- CuPt-ordered In0.5Al0.5P in R3m: PBE+D3 elastic Debye temperature 375.2 K
- coloradoite (HgTe): SevenNet-0 (machine-learned potential) shear modulus (Hill average) 8.54 GPa, Young's modulus (Hill average) 23.56 GPa, elastic constant C11 39.10 GPa, elastic constant C12 29.45 GPa, elastic constant C44 12.51 GPa, Poisson's ratio (Hill average) 0.380 [observed: shear modulus = 14.6 GPa (290 K, Hill average from single-crystal stiffnesses), Young's modulus = 39.4 GPa (290 K, Hill average from single-crystal stiffnesses), C11 = 53.86 GPa (single crystal, 290 K, ultrasonic), C12 = 36.76 GPa (single crystal, 290 K, ultrasonic), C44 = 21.1 GPa (single crystal), Poisson's ratio = 0.344 (isotropic average of measured elastic constants)]
- Mo1 Nb1 Si8 W2 in P2/m, (010) in-plane biaxial strain of +2.25%: revPBE density of states within about 0.4 eV of the Fermi level 0.209 states/eV per atom
- Ga6 N5 P1 in P3m1: PET-OMAD-S (machine-learned potential) shear modulus (Hill average) 79.26 GPa, Young's modulus (Hill average) 202.6 GPa, elastic constant C11 254.3 GPa, elastic constant C12 111.0 GPa, elastic constant C13 81.77 GPa, elastic constant C33 313.7 GPa
- Ag3 As1 Ca3 P1 Sb1 in P-6, (0001) in-plane biaxial strain of +1%: GGA-PBEsol lattice constant a 7.229 Å, lattice constant c 4.271 Å, density 5.768 g/cm³, mean distance to the nearest neighbour 2.810 Å, shortest distance from Sb to its first shell of neighbours 2.824 Å, longest distance from Sb to its first shell of neighbours 3.123 Å
- Ga1 N3 Sc2 in P-3m1: GGA-PBE elastic constant C33 408.2 GPa, elastic constant C44 85.87 GPa
- N8 Si5 Zr1 in I-4, at the lattice parameters of GeSi5N8: GGA-PBEsol mean electron effective mass 1.04 electron masses
- C2 Si1 Zr1 in P63mc, (10-10) in-plane biaxial strain of -1%: GGA-PBEsol volume 13.0 Å³ per atom
- CdI2-type MgBr2, (0001) in-plane biaxial strain of -1%: GW (G0W0@PBE) computed smallest direct gap 6.541 eV [observed: unstrained MgBr2 (P-3m1): band gap = 8.2 eV]
- O8 Ta1 V3 in Amm2, +1% [010] uniaxial strain: LDA density of states within about 0.4 eV of the Fermi level 0.473 states/eV per atom, spin polarisation near the Fermi level 55.90 %, largest spin moment on one atom 1.086 μB
- ordered In1.5Ga1.5N2Sb in P3m1: rVV10 lattice constant a 3.309 Å, lattice constant c 23.75 Å, density 6.293 g/cm³, mean distance to the nearest neighbour 2.277 Å
- Ba3 Mg1 Nb2 O9 in P-3m1: GGA-PBEsol (remark: doubtful) hole mass (harmonic mean over directions) 1.203 m_e
- Mo1 Se8 V3 in C2/m: LDA formation energy -0.61 eV per atom
- ordered Ge2.5Si0.5N4 in F-43m: GGA-PBEsol mean electron effective mass 0.37 electron masses
- S8 Sn1 Ti3 in P-4: GFN1-xTB (tight binding) (remark: doubtful: it relaxed to a cell whose proportions differ from the given one's by over 8%) lowest optical phonon at the zone centre (negative if imaginary) 35.27 cm⁻¹
- ordered In0.5Ga0.5S0.5Se0.5, 2D sheet, uniaxial strain of +2% parallel to the shortest primitive vector, no Poisson relaxation: GGA-PBE energy relative to the unstrained cell 2.035 meV/atom, uniaxial stress, positive in tension 1.136 N/m
- BaZnOS in Cmcm, -3% uniaxial strain along [100], other dimensions held: r²SCAN+D3(BJ)-ATM energy relative to the unstrained cell 8.150 meV/atom, uniaxial stress, positive in tension -4.658 GPa
- Al5 B1 In2 N8 in P3m1: PET-MAD-S 1.6 (machine-learned potential) lowest optical phonon at the zone centre (negative if imaginary) 49.20 cm⁻¹
- Zn2SeTe in Pmn21: GGA-PBEsol lowest optical phonon at the zone centre (negative if imaginary) 42.35 cm⁻¹
- O2 Sn1 Zn1 in P4mm: GLLB-SC (remark: doubtful) hole mass (harmonic mean over directions) 1.903 m_e
- Ir1 Pt3 Si4 in Pm: GGA-PBEsol lattice constant a 5.489 Å, lattice constant b 3.591 Å, lattice constant c 5.967 Å, density 12.57 g/cm³, mean distance to the nearest neighbour 2.412 Å, β of the conventional cell 90.32 °
- zinc-blende AlP in F-43m, +2.4% biaxial strain in the (110) plane, other dimensions held: GGA-PBE energy relative to the unstrained cell 14.21 meV/atom, mean in-plane stress, positive in tension 4.380 GPa
- Bi1 Sb1 Se1 Te2 in R3m, (0001) in-plane biaxial strain of +1.5%: PBE+D3(BJ) energy relative to the unstrained cell 2.900 meV/atom, mean in-plane stress, positive in tension 1.025 GPa
- ordered NbSe1.5Te0.5, 2D sheet: rev-vdW-DF2 density of states within about 0.2 eV of the Fermi level 0.893 states/eV per atom